Computed values

Within SevenNet-0 (machine-learned potential), ZrSiS4 (I4_1/amd, No. 141) is found to have a polycrystalline shear modulus in the Voigt-Reuss-Hill approximation of 25.99 GPa, a VRH-averaged elastic modulus E of 69.70 GPa, a C11 of 95.03 GPa, a C12 of 37.21 GPa, a C13 of 67.20 GPa and a C33 of 187.8 GPa. Within PBEsol, Ni5Cu2Au2 (Immm, No. 71) (-2% isotropic strain within the (001) plane) is found to have a cell volume per atom of 11.9 Å3/atom. Ta2IrAl3 (P6_3/mmc, No. 194) was studied in optB88-vdW, where its mean density of states in a window of roughly ±0.4 eV centred on E_F equals 0.522 states/eV per atom. orthorhombic Ti3Sn (under an applied pressure of 8 GPa) was studied in HISS, where its calculated energy band gap equals 0.00 eV. Within vdW-DF3-opt2, Ag6CdGa (P4/mmm, No. 123) is found to have a calculated energy band gap of 0.00 eV. CeIr3B (Pm-3m, No. 221) (-1.6% isotropic strain within the (001) plane) was studied in PBEsol, where its calculated energy band gap equals 0.00 eV. When LaScO3 (Pnma) is measured, the volume is 13.31 Å³/atom (diffraction). LaScO3 (P3m1) was studied in PBEsol, where its cell volume per atom equals 13.6 Å3/atom. Mn3Fe3Co2Pd2 (P4mm, No. 99) was studied in PET-OMat-S (machine-learned potential), where its polycrystalline shear modulus in the Voigt-Reuss-Hill approximation equals 53.66 GPa, its VRH-averaged elastic modulus E equals 145.2 GPa, its C11 equals 202.6 GPa, its C12 equals 119.8 GPa, its C13 equals 166.1 GPa and its C33 equals 219.8 GPa.